D022 Al$_3$Nb (space group I4/mmm) / WC / volume: 15.7 Å³ per atom
monoclinic Ag$_4$Al$_2$Y$_3$ (space group C2/m) / PET-OMat-S (machine-learned potential) / volume: 22.0 Å³ per atom
Pb3CdTe4 (space group R-3m), +2.4% biaxial strain in the (0001) plane / DFT (r2SCAN) / volume: 33.8 Å³ per atom
Mg5La (space group P4/mmm) / optPBE-vdW / volume: 25.5 Å³ per atom
tetragonal GePrTi (space group P4/nmm) / SevenNet-l3i5 (machine-learned potential) / volume: 23.0 Å³ per atom [expt.: volume 22.24 Å³/atom (diffraction)]
Y2InGaAl3P7 (space group Cm) / DFT-PBEsol / volume: 23.5 Å³ per atom
Mg3GaSn4 (space group Pmmm), -0.5% biaxial strain in the (001) plane / SevenNet-l3i5 (machine-learned potential) / volume: 24.2 Å³ per atom
trigonal Cu$_3$Nb$_2$S$_8$ (space group P$\bar{3}$m1) / r2SCAN+D3(BJ) / volume: 21.4 Å³ per atom
C2I4O2Pt2 (space group C2/c) / r2SCAN+D3(BJ) / volume: 28.9 Å³ per atom
hexagonal C$_2$GaW$_3$ (space group P6$_3$/mmc), -2.4% isotropic strain within the (0001) plane / DFT (r2SCAN) / volume: 12.1 Å³ per atom
monoclinic HfSe$_4$Ti (space group C2) / rVV10 / volume: 24.2 Å³ per atom
C6H8S4 (space group P1), at 4 GPa / rVV10 / volume: 10.7 Å³ per atom
monoclinic In$_2$MgSSeTe$_2$ (space group Pc) / hybrid DFT (HSE06) / volume: 31.8 Å³ per atom
tetragonal Al$_3$In$_2$N$_7$Sc$_2$ (space group I4/mmm), -0.75% isotropic strain within the (001) plane / DFT (r2SCAN) / volume: 10.5 Å³ per atom
orthorhombic Pd$_5$Re (space group Cmmm), +1.2% isotropic strain within the (001) plane / hybrid DFT (HSE06) / volume: 14.8 Å³ per atom
orthorhombic O$_5$Ta$_2$ (space group Pmmn), uniaxially strained by +0.5% along [100] / DFT-PBEsol / volume: 13.9 Å³ per atom [expt.: unstrained O5Ta2 (Pmmm): volume 12.73 Å³/atom (diffraction)]